DFT results

DFT-r2SCAN run on anti-CdI2-type Ti2O (P-3m1), (10-10) surface, 12.9 Å film finished: WF = 3.79 eV
DFT-r2SCAN run on TiTaNbC₃ (I4mm, tetragonal), neutral antisite Ti on the Nb sublattice (Ti_Nb), supercell size: 30 atoms, reference: pure elements finished: E_f = -0.82 eV
BLYP run on ScBN₂ (C2/m, monoclinic), (001) slab, d_slab = 9.9 Å finished: WF = 4.11 eV
SevenNet-0 (machine-learned potential) run on zinc-blende InSb (F-43m), neutral In-on-Sb antisite, 32-atom cell, Sb-rich finished: E_f = 0.99 eV
DFT-PBEsol run on Ga₂AlP₃ (I4̄m2, tetragonal), neutral antisite Ga on the Al sublattice (Ga_Al), 30-atom simulation cell finished: average outward movement of the atoms coordinating the defect site = -0.006 Å, maximum change in position of a host atom = 0.006 Å
DFT-PBEsol run on Cu3Se2 (Cm), neutral Cu vacancy (7-fold site), 30-atom cell (remark: doubtful) finished: density of electronic states g(E) within roughly 0.4 eV on either side of the Fermi level = 0.601 states/eV per atom
revPBE run on MgZn₄O₅ (R3m, rhombohedral) finished: enthalpy of formation = -1.64 eV per atom
DFT-PBE run on body-centered cubic Ta, (110) slab, d_slab = 11.6 Å finished: WF = 4.29 eV; vs measured: work function 4.8 eV (bcc, (110) face)
DFT-PBEsol run on MgCd₂ZnS₄ (P3m1, trigonal), Fe substitutional on Zn (Fe_Zn), site fraction 1/4 (remark: doubtful) finished: net magnetic moment of the simulation cell (spin only) = 3.997 μB
PET-OMat-S (machine-learned potential) run on CuNiAl (I4mm, tetragonal), (100) slab, d_slab = 7.4 Å finished: surface formation energy = 1.91 J m⁻²
SevenNet-l3i5 (machine-learned potential) run on D019 Fe₃Ga, (0001) slab, d_slab = 4.1 Å finished: surface formation energy = 1.49 J m⁻²
HSE06@PBE run on GaAlN₂ (Pmn2₁, orthorhombic), (100) slab, d_slab = 6.3 Å finished: calculated energy band gap = 3.60 eV
PET-OMat-S (machine-learned potential) run on AgInBi (Imm2), (100) surface, 4.8 Å film finished: surface formation energy = 0.41 J m⁻²
DFT-PBEsol run on zinc-blende GdO, La substitutional on Gd (La_Gd), site fraction 1/16 finished: substitution energy = 0.20 eV
bond-order (force field) run on cubic CdSe (F4̄3m, cubic), (110) slab, d_slab = 11.0 Å finished: surface formation energy = 0.75 J m⁻²
SCAN run on cristobalite-type GeO₂ (P4₁2₁2, tetragonal), (001) slab, d_slab = 7.3 Å finished: calculated lowest direct band-gap energy E_dir = 2.267 eV; vs measured: bulk GeO2 (rutile, P42/mnm): band gap 4.6 eV
DFT-PBE run on BP (Imm2, orthorhombic), Ge substitutional on P (Ge_P), -1.2% biaxial strain in the (110) plane, 1/16 doping finished: calculated largest spacing between adjacent energy levels near the Fermi level = 0.984 eV, calculated HOMO-LUMO gap = 0.000 eV; vs measured: undoped BP (F-43m): band gap 2.0 eV (300 K)
PBE0@PBE run on LaLuO₃ (P2₁/m, monoclinic), (100) slab, d_slab = 11.9 Å finished: E_vac − E_CBM = 1.32 eV
HSEsol run on Al₂PAs (R3m, rhombohedral), neutral Al vacancy (V_Al) (next to 3 As and 1 P), 28-atom simulation cell (remark: doubtful: the moment doesn't fit the electron count, so bands are partly filled on this k-mesh) finished: calculated largest spacing between adjacent energy levels near the Fermi level = 1.105 eV, calculated HOMO-LUMO gap = 0.000 eV, net magnetic moment of the simulation cell (spin only) = 1.499 μB, maximum atom-resolved spin moment = 0.300 μB
PET-OMAD-S (machine-learned potential) run on CdBiO₂Br (P2₁/m, monoclinic), (010) slab, d_slab = 4.2 Å finished: surface formation energy = 0.41 J m⁻²
MACE-MPA-0 (machine-learned potential) run on Al2NP (P3m1), Ge substituting for Al (3-fold site), 1 in 18 finished: substitution energy = 2.47 eV
PBE+D3(BJ) run on Mo₃VS₇Se (Cm, monoclinic) finished: density of electronic states g(E) within roughly 0.4 eV on either side of the Fermi level = 0.257 states/eV per atom
DFT-PBEsol run on LiGa₃ (Pm3̄m, cubic), Hf substitutional on Li (Hf_Li), site fraction 1/8 finished: substitution energy = -0.70 eV
DFT-PBE run on Zn₂STe (P3m1, trigonal), (112̄0) slab, d_slab = 4.0 Å finished: E_vac − E_CBM = 2.59 eV
MACE-MPA-0 (machine-learned potential) run on TaWGe₂Si₂ (C2/m, monoclinic), (100) slab, d_slab = 12.3 Å finished: surface formation energy = 1.53 J m⁻²
SevenNet-0 (machine-learned potential) run on Sc₂YN₃ (P3̄m1, trigonal), (101̄0) slab, d_slab = 11.3 Å finished: surface formation energy = 2.42 J m⁻²
DFT-PBE run on Na3As-type Li₃P, (101̄0) slab, d_slab = 10.9 Å finished: calculated lowest direct band-gap energy E_dir = 0.372 eV
DFT (LDA) run on InAlSb₂ (P4̄m2, tetragonal), neutral antisite Al on the In sublattice (Al_In), supercell size: 32 atoms, reference: pure elements (remark: doubtful: it includes the strain energy of another functional's geometry) finished: E_f = -0.08 eV
HSE03 run on Al₅P₃As₂ (R3m, rhombohedral) finished: calculated energy band gap = 1.81 eV
DFT (LDA) run on Ru₃Pt (Imm2, orthorhombic) (remark: doubtful: it includes the strain energy of another functional's geometry) finished: enthalpy of mixing ΔH_mix with respect to pure P63/mmc ruthenium and P63/mmc platinum = 37.35 meV atom⁻¹
DFT-PBEsol run on LaPd₂Ge₂ (I4/mmm, tetragonal), Ga substitutional on Ge (Ga_Ge), x_Ga = 10% finished: density of electronic states g(E) within roughly 0.4 eV on either side of the Fermi level = 0.606 states/eV per atom
DFT-r2SCAN run on ZrTi₄N₅ (Immm, orthorhombic), (001) slab, d_slab = 15.3 Å (remark: doubtful: it includes the strain energy of another functional's geometry) finished: surface formation energy = 2.85 J m⁻²